Mn2IrBa3O9 [No. 160]; RPBE; largest spin moment on one atom: 2.554 μB
NiV2O6 [P-1]; PBEsol0; largest spin moment on one atom: 1.639 μB
Rb2KFeO3 [C2/m]; PBE+U; largest spin moment on one atom: 4.130 μB
PtCo2As2 [Ibam]; PBE; largest spin moment on one atom: 0.000 μB
EuAs2P8 [No. 36]; PBE+U; largest spin moment on one atom: 6.740 μB
NiFeO2 [No. 12], [010] axis strained uniaxially by -1%; LDA; largest spin moment on one atom: 3.146 μB
Ti2NiFeO6 [No. 146]; PBE; largest spin moment on one atom: 3.666 μB
CaMg4Fe [Pmma]; PBE; largest spin moment on one atom: 2.340 μB
RuLaBa2O6 [No. 148]; PBE0; largest spin moment on one atom: 1.718 μB [expt.: RuLaBa2O6 (P-1): ordered moment 1.96 μB (powder, for Ru, neutron diffraction)]
VCd4RbO7 [No. 186]; r2SCAN; largest spin moment on one atom: 0.000 μB
FeLi2O3 [No. 12]; HSE06; largest spin moment on one atom: 1.984 μB
MnBaS3 [No. 194], magnetic moments reversed on every other (0001) plane; PBEsol; largest spin moment on one atom: 2.969 μB
NiVBiO6 [Cc]; PBE; largest spin moment on one atom: 0.937 μB
Al2BiTiO6 [No. 146], sheared by +1.5% between the [11-20] and [1-100] axes; PBEsol; largest spin moment on one atom: 0.810 μB; energy relative to the unstrained cell: -0.440 meV/atom; shear stress: 0.875 GPa
Fe2SrP4O14 [No. 2], ferromagnetic configuration; r2SCAN; largest spin moment on one atom: 3.989 μB
V2Cs3O2F7 [No. 15]; PBE+U; largest spin moment on one atom: 1.060 μB